Calculated properties

DFT (PBEsol) gives SrMnSb2 (space group I-4m2, tetragonal) (8 GPa) a largest single-site spin moment (m_max) of 3.276 Bohr magnetons. In experiments on SrMnSb2 (orthorhombic Pnma) at ambient pressure, the ordered moment is 3.8 μB (for Mn, neutron diffraction).
SevenNet-l3i5 (machine-learned potential) predicts that Zn2GaAl3O8 (space group Cm, monoclinic) has a Hill shear modulus of 61.37 GPa and a VRH-averaged elastic modulus E of 165.7 GPa.
DFT-LDA predicts that SnWO5 (space group Amm2) (on the lattice of TiWO5) has a density of states within about 0.2 eV of the Fermi energy of 0.087 states/eV per atom.
DFT (PBEsol) gives MgSc2ZrO6 (space group P4/mmm, tetragonal) a density ρ of 4.150 g/cm³, a ⟨d_NN⟩ of 2.109 Å, a cell length a of 3.837 Å, a lattice constant c of 8.191 Å and a mean distance between the magnesium site and the 4 closest atoms of 2.713 Å.
DFT (PBE) gives In2AlN3 (space group P3m1, trigonal) an elastic tensor component C33 of 292.6 GPa, an elastic tensor component C44 of 52.31 GPa, a Poisson's ratio (Voigt–Reuss–Hill average) of 0.303, an empirical-model Hv of 9.542 GPa, a polycrystalline longitudinal elastic wave velocity v_l of 6.199 km/s and a transverse wave speed c_T in a polycrystalline solid of 3.293 km/s.
SevenNet-0 (machine-learned potential) predicts that HfTaO4 (space group P-4m2, tetragonal) (remark: without LO-TO splitting) has a highest-frequency Γ mode without LO–TO splitting of 553 cm⁻¹.
DFT (PBE) gives Cs2CuInI6 (space group Fm-3m, cubic) (remark: without LO-TO splitting) a highest-frequency Γ mode without LO–TO splitting of 111 cm⁻¹.
PET-OMat-S (machine-learned potential) predicts that HfTi3Si4 (space group Pm, monoclinic) (+2.4% equibiaxial strain in (001), other strain components zero) has an E_strain of 18.78 meV per atom and an average in-plane stress (σ_xx + σ_yy)/2 (tensile > 0) of 7.654 GPa.
r2SCAN meta-GGA gives VCo2Si6 (space group P-3m1, trigonal) an E_f of -0.3 eV/atom.
DFT (PBEsol) gives Cd2InAs (space group P6_3/mmc, hexagonal) (2 GPa) an average volume per atom of 23 Å^3/atom.
DFT (PBEsol) predicts that PbSn (space group I-4m2) has an average volume per atom of 29 Å^3/atom.
DFT-LDA predicts that InGa2AlP4 (space group Pm, monoclinic) (uniaxially strained by -1% along [001]) (remark: doubtful) has an effective mass of electrons of 0.16 m0.
DFT (PBEsol) predicts that SnSi3O8 (space group C2/m, monoclinic) (ε_biax = -1% in the (010) plane) has a static k value of 13.
MACE-MPA-0 (machine-learned potential) predicts that copper stannate (space group R32, rhombohedral) (remark: without LO-TO splitting) has a highest-frequency Γ mode without LO–TO splitting of 582 cm⁻¹.
DFT (PBE) gives Tl2PbSnICl5 (space group Pmmm) an average volume per atom of 38 Å^3/atom.
MS2 gives Ga4AlN5 (space group I-4m2, tetragonal) an effective mass of electrons of 0.17 m0.
HSEsol gives SnC8Si (space group P1, triclinic) (ordered P1 structure with 80% unlike-atom pairs) a calculated band gap E_g of 1.4 eV.
DFT (PBEsol) gives YAlO3 (space group Imma) (-2% biaxial strain in the (001) plane) a calculated band gap E_g of 4.2 eV.
DFT-LDA predicts that hafnium disulfide (space group Pa-3, cubic) has a calculated lowest direct band-gap energy E_dir of 0.560 eV.
DFT (PBEsol) predicts that InGaSb2 (space group P3m1, trigonal) (uniaxially strained by -2% along [11-20]) (remark: without LO-TO splitting) has a highest-frequency Γ mode without LO–TO splitting of 208 cm⁻¹.
r2SCAN+SOC gives a sheet of AlSe (on the lattice of GaSe) a conduction band minimum below the vacuum level of 3.8 eV.
MACE-MPA-0 (machine-learned potential) gives Sb2Sn2O7 (space group Fd-3m, cubic) a polycrystalline longitudinal elastic wave velocity v_l of 6.130 km/s, a transverse wave speed c_T in a polycrystalline solid of 3.343 km/s and a θ_D from the mean sound velocity of 465.1 K.
DFT (PBEsol) predicts that NaAgO (space group F-43m, cubic) (ε_biax = -1% in the (001) plane) has a lowest zone-centre optic mode frequency (negative when imaginary) of 124.4 cm⁻¹.
WC gives HfZrCSe (space group R3m, rhombohedral) (ε_biax = +2.4% in the (0001) plane) an average volume per atom of 17 Å^3/atom.